NpBr3 (P63/m): theory against experiment

Density: calculated: r²SCAN+rVV10 6.65 g/cm³; r²SCAN+U 6.42 g/cm³; PBEsol 6.928 g/cm³ | measured: 6.62 g/cm³ (α, hexagonal); 6.61 g/cm³ (α, hexagonal)
Lattice constant c: calculated: PBEsol 4.352 Å | measured: 4.382 Å (diffraction)